CuGaBPO6 in Cc by hybrid DFT (HSE06) → calculated minimum direct band gap 3.71 eV, calculated band gap with SOC 3.71 eV, calculated density 3.00 g cm⁻³, energy relative to the most stable decomposition products 69 meV atom⁻¹
S12 Sn5 Tl4 in P-1 by hybrid DFT (HSE06) → calculated minimum direct band gap 2.15 eV, calculated band gap with SOC 2.06 eV; vs lab value: band gap = 1.51 eV
MgHg2Cd2Se5 in I-4m2 by hybrid DFT (HSE06) → calculated minimum direct band gap 0.97 eV
K1 Nb1 Te2 in P-6m2 by r2SCAN+rVV10 → calculated minimum direct band gap 0.92 eV
In4As3P in P-43m by r2SCAN+rVV10 → calculated minimum direct band gap 0.35 eV
Li6 O2 Te1 in Fd-3m by hybrid DFT (HSE06) → calculated minimum direct band gap 4.44 eV
F5 H2 K3 O2 Zn2 in C2 by hybrid DFT (HSE06) → calculated minimum direct band gap 5.98 eV
Cd1 O3 Po1 in R-3 by hybrid DFT (HSE06) → calculated minimum direct band gap 3.39 eV
AgInGeS4 in I-4 by hybrid DFT (HSE06) → calculated minimum direct band gap 2.62 eV
As2 S1 Te2 in R-3m by hybrid DFT (HSE06) → calculated minimum direct band gap 1.09 eV
As1 O4 V1 in Cmcm by hybrid DFT (HSE06) → calculated minimum direct band gap 3.17 eV, calculated density 4.52 g cm⁻³, energy relative to the most stable decomposition products -8 meV atom⁻¹
Mg1 N1 Sb1 Th1 in R-3m by DFT (r2SCAN) → calculated minimum direct band gap 0.83 eV
CuTaS3 in P-1 by hybrid DFT (HSE06) → calculated minimum direct band gap 1.10 eV; vs lab value: CuTaS3 (Pnma): band gap = 1.24 eV (photoluminescence)
MoTe2OF5 in P-1 by hybrid DFT (HSE06) → calculated minimum direct band gap 1.67 eV
Mg5 S1 Se3 Te1 in R3m by HSE06+D3 → calculated minimum direct band gap 2.16 eV, calculated band gap with SOC 0.76 eV, energy relative to the most stable decomposition products 38 meV atom⁻¹
calcium ferrite-type CaAl2O4 by hybrid DFT (HSE06) → calculated minimum direct band gap 6.76 eV, calculated density 4.00 g cm⁻³, energy relative to the most stable decomposition products 45 meV atom⁻¹; vs lab value: CaAl2O4 (monoclinic, P21/c): density = 2.95 g/cm³
HgZn3O4 in Pmn21 by hybrid DFT (HSE06) → calculated minimum direct band gap 1.23 eV, calculated band gap with SOC 1.22 eV
Ni1 O3 Sr1 in Pnma by hybrid DFT (HSE06) → calculated minimum direct band gap 3.34 eV, calculated band gap with SOC 3.25 eV
Mg2 S1 Te1 in Pna2_1 by hybrid DFT (HSE06) → calculated minimum direct band gap 3.68 eV, calculated band gap with SOC 3.49 eV
F2 Hg1 in Fm-3m by hybrid DFT (HSE06) → calculated minimum direct band gap 2.90 eV
O5 V2 in P-4m2 by hybrid DFT (HSE06) → calculated minimum direct band gap 2.29 eV; vs lab value: O5 V2 (Pmmn): smallest direct gap = 2.3 eV (powder, diffuse reflectance)
Ba1 Mg2 O3 in Immm by hybrid DFT (HSE06) → calculated minimum direct band gap 4.93 eV, calculated band gap with SOC 4.71 eV
O7 S3 Si2 Tm4 in I4_1/amd by hybrid DFT (HSE06) (remark: 4f levels left out) → calculated minimum direct band gap 3.65 eV
I1 Pt1 Sb1 in P2_1/m by hybrid DFT (HSE06) → calculated minimum direct band gap 0.67 eV